First-principles data

Crystal  Symmetry  System  Method  Result  lab value
alpha-ThSi2-type LaSi2  I41/amd  -  MS2  unit cell dimension a 4.338 angstrom; unit-cell parameter c 13.554 angstrom  a = 4.31, c = 13.8 Å (β, α-ThSi2 type)
chalcopyrite CdGeAs$_2$  -  lattice parameters and atomic positions from r2SCAN+rVV10  HSE06  calculated min. direct gap 0.52 eV  band gap = 0.53 eV (0 K)
CuCs$_2$Cl$_4$  Pnma, orthorhombic  -  BEEF-vdW  unit cell dimension a 10.108 angstrom; b-axis lattice constant 7.875 angstrom; unit-cell parameter c 12.733 angstrom  a = 9.65, b = 7.48, c = 12.35 Å (orthorhombic, 0.3 K, Pnma setting, quoted from earlier diffraction work, on the paper's own axes)
chalcopyrite CuGaS2  I-42d  -  HSE06+D3  unit cell dimension a 5.287 angstrom; unit-cell parameter c 10.409 angstrom  a = 5.355, c = 10.485 Å